We ran HSE12s+SOC on GaPt$_{4}$Si [P4/mmm] and found that its calculated band gap is 0.00 eV.

We ran HISS on Mo3As [Pm-3n] (on the lattice of Nb3As) and found that its calculated band gap is 0.00 eV.

When NbIn3 [I4/mmm] is calculated with HSE06, the calculated band gap is 0.00 eV.

We ran HSE06+D3 on gallium(I) chloride [C2/m] (sheared by +3.6% between the [100] and [010] axes) and found that its calculated band gap is 1.32 eV.

We ran r²SCAN+D3(BJ) on Cs$_{3}$Nb$_{2}$O$_{8}$Y [P-3m1] and found that its calculated band gap is 4.93 eV.

When Ba2SrMn2O8 [R-3m] (+1.5% biaxial strain in the (0001) plane) is calculated with HSE12, the calculated band gap is 4.04 eV.

We ran HSE06 on thortveitite (scandium pyrosilicate) [C2/m] (biaxial ε$_{∥}$ = +1.2%, (001) plane) and found that its calculated band gap is 6.34 eV.

We ran HSE06 on Al$_{2}$Cu$_{2}$S$_{3}$Te [C2] and found that its calculated band gap is 2.40 eV.

We ran HSE06 on ordered Ga$_{0.4}$Al$_{0.6}$N [Imm2] (external pressure of 15 GPa) and found that its calculated band gap is 4.53 eV. When Ga0.4Al0.6N (alloy, P63mc) is measured, the band gap is 5.0 eV (film, 10 K, band-edge photoluminescence peak).

We ran DD-RSH-CAM on AlCOSc [P6$_{3}$mc] (+1.6% strain applied along the [1-100] axis) and found that its calculated band gap is 2.40 eV.

We ran PBEsol on lithium indium ditelluride [P-3m1] (remark: doubtful: the gap is so narrow that the bands may be crossed or inverted) and found that its calculated band gap is 0.13 eV. Measurements on LiInTe2 (chalcopyrite, I-42d) find a band gap of 1.46 eV.

We ran optB88-vdW on Bi$_{2}$O$_{7}$Si$_{2}$ [C2/m] (external pressure of 12 GPa) and found that its calculated band gap is 2.85 eV.

When Cu$_{4}$Pd [I4/m] is calculated with PBEsol, the calculated band gap is 0.00 eV.

We ran r2SCAN on B4N2PAs [P3m1] (+1.5% shear strain between [11-20] and [0001]) and found that its calculated band gap is 0.00 eV.

We ran PBEsol on BaBi$_{2}$S$_{4}$ [Cmcm] and found that its calculated band gap is 0.86 eV.

When LuSbO4 [P2/c] (on the lattice of LuBiO4) is calculated with HSE06, the calculated band gap is 3.77 eV.

When KLi$_{2}$S$_{2}$SbSe$_{2}$ [Fmm2] is calculated with HSE06, the calculated band gap is 2.75 eV.

When YAgTe2 [C2/m] is calculated with HSE06, the calculated band gap is 1.24 eV.

We ran HSE06 on AuCuGeS$_{4}$Zn [I-4] and found that its calculated band gap is 1.55 eV.

When Al$_{2}$In$_{2}$N$_{3}$P [Cm] (under uniaxial strain of +1.5% in the [001] direction, other dimensions fixed) is calculated with HSE03, the calculated band gap is 0.30 eV.

When BaCa [Cmmm] (on the lattice of BaSr) is calculated with HSE06, the calculated band gap is 0.00 eV.

When CN$_{2}$Nb$_{6}$ [P312] is calculated with HSE12, the calculated band gap is 0.00 eV.

We ran DD-RSH-CAM on BiCa$_{2}$O$_{6}$Sb [R-3] and found that its calculated band gap is 4.73 eV.

When Mo$_{3}$NbTa$_{2}$ [Cmm2] is calculated with PBEsol, the calculated band gap is 0.00 eV.